With DFT (LDA), we obtain for LaYO3(001) surface (#12) (thickness t = 22.9 Å) a calculated band gap of 3.59 eV.
With DFT-PBEsol, we obtain for δ-Ni2Al3 (#164) a calculated band gap of 0.00 eV.
When bulk RuSi (P213) is measured, the band gap is 0.26 eV (electrical transport). With DFT-PBE, we obtain for the (001) surface of FeSi-type RuSi (P213) (4.7 Å film) a calculated band gap of 0.00 eV.
With DFT-r2SCAN, we obtain for Zn4S3Te(11-20) surface (#156) (thickness t = 7.8 Å) a calculated band gap of 2.52 eV.
Calculations on a (10-10) film of CaGa2 (about 8 Å thick) with PBEsol+D3(BJ) yield a calculated band gap of 0.00 eV.
Experimentally, GaSe (P63/mmc) has a band gap of 2.0 eV. Calculations on β-GaSe (#194) with GLLB-SC yield a calculated band gap of 1.58 eV.
With DFT-PBE, we obtain for Li2CaSi (#123) a calculated band gap of 0.00 eV.
Experimentally, bulk SnS (orthorhombic, Pnma) has a band gap of 1.1 eV (approximate). Calculations on SnS(010) surface (#62) (thickness t = 4.0 Å) with DFT-HSE06 yield a calculated band gap of 1.83 eV.
Calculations on HfGeSi4N8 (P1) with B3LYP yield a calculated band gap of 4.28 eV.
Calculations on a (0001) film of VSi2 (about 10 Å thick, with Ta for the outermost V) with DFT-PBEsol (remark: doubtful) yield a calculated band gap of 0.00 eV.
Calculations on a two-dimensional (2D) nanosheet of TaSnSe4 (#10) (1 monolayer) with DFT-PBE yield a calculated band gap of 0.00 eV.
In experiments on GaTe (C2/m), the band gap is 1.67 eV (nanostructure, 4 layers, room-temperature photoluminescence peak). With DFT (LDA), we obtain for a two-dimensional (2D) nanosheet of GaTe (#160) (2L) a calculated band gap of 0.82 eV.
Calculations on TiTaSi4(001) surface (#13) (thickness t = 6.2 Å) with DFT-PBEsol yield a calculated band gap of 0.00 eV.
When bulk LiTaO3 (R3c) is measured, the band gap is 4.7 eV. Calculations on ferroelectric LiTaO3(11-20) surface (thickness t = 5.2 Å) with HSE06@PBE yield a calculated band gap of 5.58 eV.
Calculations on Pt2Al3(10-10) surface (#164) (thickness t = 3.6 Å) with vdW-DF-cx yield a calculated band gap of 0.00 eV.
With PBE+D3, we obtain for a sheet of CdGeI6 (P312) (3 layers) (remark: doubtful: the gap is so narrow that the bands may be crossed or inverted) a calculated band gap of 0.04 eV.
With HSE03, we obtain for In3Ga3P5Sb (Pm) a calculated band gap of 0.60 eV.
With DFT-r2SCAN, we obtain for a slab model of the (001) surface of CuAuSn (film thickness ca. 13 Å, Miller indices {001} in the underlying tetragonal lattice, Pb substitution at the outermost Sn positions) a calculated band gap of 0.00 eV.
Calculations on La2YScO6 (#8) with DFT-HSE06 yield a calculated band gap of 5.07 eV.
With DFT (LDA), we obtain for a two-dimensional (2D) nanosheet of Ni2SeTe (#99) (2L) a calculated band gap of 0.00 eV.
Calculations on ZnSiN2(11-20) surface (#166) (thickness t = 5.6 Å) with DFT-PBE yield a calculated band gap of 1.10 eV.
Calculations on Cd2ZnS2Se(010) surface (#44) (thickness t = 6.1 Å) with HSE06@PBE yield a calculated band gap of 2.58 eV.
With HSE06@PBE, we obtain for thenardite (Na2SO4) (#70) a calculated band gap of 6.98 eV.
Calculations on Bi2SbAsS4I4 (#6) with DFT-PBE yield a calculated band gap of 1.31 eV.